Formula  Symmetry  Functional  Remark  ΔEf [eV per atom]  experiment
Sc₄C₃  R3̄m, rhombohedral  GGA-PBE  doubtful: it includes the strain energy of another functional's geometry  -0.4  -
rocksalt zinc monoselenide  -  r²SCAN+rVV10  doubtful: it includes the strain energy of another functional's geometry  -0.5  ZnSe (F-43m): formation enthalpy -160 kJ/mol (298 K, thermochemical tables)
Al₂InP₂As  P3m1, trigonal  GGA-PBEsol  -  -0.4  -
β′-AlNi₂Ti  -  GGA-PBEsol  -  -0.6  -
SnAgMgLi  F4̄3m, cubic  GGA-PBEsol  -  -0.3  -
Bi₂La₃Sr  Immm, orthorhombic  GGA-PBEsol  -  -0.7  -
WSi₃C₄  P3m1, trigonal  SCAN  doubtful: it includes the strain energy of another functional's geometry  0.0  -
MgLiAs  F4̄3m, cubic  GGA-PBEsol  -  -0.7  -
CuGaS2  R-3m  GGA-PBEsol  -  -0.4  -
WSiC₂  P4̄m2, tetragonal  optB88-vdW  doubtful: it includes the strain energy of another functional's geometry  0.2  -
scheelite strontium tungsten oxide  -  GGA-PBEsol  -  -2.7  formation enthalpy -1639.7 kJ/mol, or -2.8324 eV/atom (tetragonal, 298 K)
AlAgTi₂  P3m1, trigonal  GGA-PBEsol  -  -0.1  -
Cd₄SrBaAs₄  C2/m, monoclinic  PET-OMAD-S (machine-learned potential)  -  -0.6  -
Sn₂AgPd₂Au  P3̄m1, trigonal  PET-MAD-S 1.6 (machine-learned potential)  -  -0.2  -
Cu₂TaTi  Pmmm, orthorhombic  revPBE  -  0.0  -
ZnHgP  F4̄3m, cubic  r²SCAN  -  0.3  -
RuRhAl2  P4/mmm  MACE-MPA-0 (machine-learned potential)  -  -0.9  -
ZrWN  P4/nmm  r²SCAN  -  -0.2  -
CdMgTe₂  Cm, monoclinic  GGA-PBEsol  -  -0.6  -
TaZr₃C₄  Pm3̄m, cubic  r²SCAN  doubtful: it includes the strain energy of another functional's geometry  -1.0  -
copper niobium sulfide  I4̄2m, tetragonal  GGA-PBEsol  -  -0.5  -
Be₂CaSb₂  P3̄m1, trigonal  PET-MAD-S 1.6 (machine-learned potential)  -  -0.4  -
shandite-type Sn₂Rh₃S₂  -  GGA-PBE  -  -0.5  -
CdZnSe2  P-4m2  r²SCAN  -  -0.8  -